Computed values

PBEsol gives Mg4ZnSSe4 [P1] (-3% uniaxial strain along [001]) a calculated band gap of 2.28 eV.
GFN1-xTB (tight binding) predicts that Ti3TaC2N2 [R-3m] has an average volume per atom of 9.1 Å3/atom.
EV93 gives In2Al5P3As4 [R3m] (at 2 GPa) a hole conductivity effective mass (directional harmonic mean) of 0.319 m0.
HSE06+D3(BJ) gives C18H12N6NiS4 [P-1] (at 2 GPa) a calculated band gap of 2.03 eV.
In experiments on GeO2 (P42/mnm), the volume is 9.23 Å³/atom (diffraction). HSE06 gives GeO2 [C2/m] an average volume per atom of 21.9 Å3/atom.
r²SCAN predicts that Ca2LiGe3Al4 [P-4m2] has a calculated band gap of 0.00 eV.
evGW0@r²SCAN gives BaSrLaNbO6 [Cm] a strong-absorption onset (α = 10 μm⁻¹) of 5.698 eV, a reflectance R at λ = 589 nm of 11.71 %, a n at 589 nm of 2.041, a k at 589 nm of 0.000, a n at 193 nm of 2.895 and a k at 193 nm of 1.182.
r²SCAN gives Hf5TeS3 [Cm] a ΔEf of -1.11 eV atom⁻¹.
rSCAN gives Ba4MgO5 [I4/m] (remark: doubtful) a hole conductivity effective mass (directional harmonic mean) of 1.006 m0.
r²SCAN+rVV10 predicts that C19Cr2Fe3O19Sb2 [P-1] (-2% uniaxial strain along [010]) has a calculated band gap of 1.86 eV.
evGW0@PBEsol predicts that Cd3Hg5O8 [P1] (at 2 GPa) has a calculated band gap of 1.39 eV.
r²SCAN predicts that Pb3O4 [P42/mbc] (-1.2% uniaxial strain along [110]) has a hole conductivity effective mass (directional harmonic mean) of 1.114 m0, a strain energy of 0.726 meV atom⁻¹ and an axial stress under uniaxial loading (tensile positive) of -0.828 GPa.